First-principles data

MACE-MPA-0 (machine-learned potential) gives AsCrP2TaW [Cm, no. 8] a bulk modulus B0 of 184 GPa.

DFT (PBE) predicts that Co3NiTi4 [Im-3m] has a N(E) within ~0.2 eV of EF of 1.122 states/eV per atom, a spin polarisation in the vicinity of the Fermi level of 14.42 % and a largest atomic spin magnetic moment of 0.869 Bohr magnetons.

DFT (r2SCAN) gives SiCO4 [P2] (remark: doubtful: it includes the strain energy of another functional's geometry) a formation energy from the elements of -1.95 eV/atom.

When unstrained InSe (3-layer polytype, R3m) is measured, the bulk modulus is 35 GPa (ultrasonic measurement). DFT (PBEsol) gives InSe [Pnnm] (on the lattice of InS) a bulk modulus B0 of 63 GPa.

DFT-LDA gives GeBi3InTe7 [P3m1] (remark: doubtful: the gap is so narrow that the bands may be crossed or inverted) a computed smallest valence-to-conduction band gap at the same k-point of 0.506 eV.

rev-vdW-DF2 gives GeF2 [P42/mnm] an energy per atom referenced to the Pnma structure of 126.1 meV atom⁻¹.

DFT (PBEsol) predicts that Cd2MgTe3 [P3m1, no. 156] (+1% (0001) biaxial strain) (remark: without LO-TO splitting) has a top zone-centre optical mode of 253 cm-1.

DFT (PBEsol) predicts that a 2D sheet of Mo2SSe3 (ΔL/L0 = +2% along the in-plane direction orthogonal to a shortest lattice vector, other dimensions clamped) has an E(ε) − E(0) of 4.138 meV atom⁻¹ and an in-plane uniaxial stress (+ tensile, − compressive) of 2.310 N/m.

RPBE gives a 2D sheet of gallium antimonide (GaSb) (remark: doubtful) a work function of 4.81 eV.

Experiment gives AlSb (F-43m) a shear modulus of 33 GPa (polycrystal, 298 K) and a Young's modulus of 83 GPa (polycrystal, 298 K). DFT (r2SCAN) predicts that wurtzite aluminum antimonide has a G_VRH of 31.79 GPa, an isotropic Young's modulus in the Voigt–Reuss–Hill (VRH) scheme of 80.12 GPa, a c11 of 102.4 GPa, a c12 of 37.28 GPa and a c13 of 25.74 GPa.

DFT (PBEsol) gives As2Ga3P [Imm2, no. 44] (using the In3PAs2 cell parameters) a bulk modulus B0 of 20 GPa.

DFT (PBE) predicts that Hf8O13 [R-3, no. 148] has an atomic volume of 14.1 Å^3/atom.